Simulation summary

revPBE+D3(BJ) predicts that a free-standing 2D crystal of BP (boron phosphide) has an electron affinity of 4.13 eV.

PBEsol predicts that CaMgO4(001) surface (P21/c, monoclinic) (5.2-Å-thick slab) has an electron affinity of 1.54 eV.

PBE predicts that the (11-20) surface of ZnSiN2 (R3m) (6.1 Å film) has an electron affinity of 4.16 eV.

PBE gives InGa5P3As3(10-10) surface (P31m, trigonal) (12.0-Å-thick slab) an electron affinity of 3.89 eV.

PBEsol predicts that a (001)-cut slab of ScN (scandium nitride) (about 14 Å thick, with indium in place of the outermost scandium) has an electron affinity of 4.03 eV.

revPBE predicts that monoclinic lanthanum tantalate(001) surface (3.8-Å-thick slab) has an electron affinity of 1.51 eV.

In experiments on GeS (Pnma), the electron affinity is 4.11 eV (photoemission ionisation energy minus band gap). PBE0@PBE predicts that a free-standing 2D crystal of α-germanium monosulfide (N = 2 layers) has an electron affinity of 2.86 eV.

PBE gives the (010) surface of Ge2STe (Cm) (16.1 Å film) an electron affinity of 4.02 eV.

PBE0@PBE gives ferroelectric lithium tantalate(11-20) surface (7.8-Å-thick slab) an electron affinity of 3.01 eV.

HSE06 gives PbSb2O6-type strontium metaantimonate(11-20) surface (10.7-Å-thick slab) an electron affinity of 4.79 eV.

LDA predicts that a free-standing 2D crystal of SnPt2Se6 (C2/m, monoclinic) (N = 2 layers) has an electron affinity of 4.96 eV.

PBEsol gives Cs4CdAsP(11-20) surface (R3m, rhombohedral) (6.2-Å-thick slab) an electron affinity of 1.24 eV.

HSE06 predicts that a free-standing 2D crystal of CrGaS2Br2 (Pmm2, orthorhombic) (1 ML) (remark: doubtful) has an electron affinity of 5.16 eV.

In the lab, Lu2O3 (Ia-3) shows an electron affinity of 2 eV. r2SCAN gives the (0001) surface of A-type Lu2O3 (P-3m1) (5.8 Å film) an electron affinity of 2.70 eV.

HSE06@PBE gives ordered Ga0.25Al0.75N(010) surface (Cm, monoclinic) (6.3-Å-thick slab) an electron affinity of 3.02 eV.

Experimentally, Si3N4 (amorphous) has an electron affinity of 2.1 eV. PBE0@PBE gives the (0001) surface of β-Si3N4 (P63/m) (5.9 Å film) an electron affinity of 3.05 eV.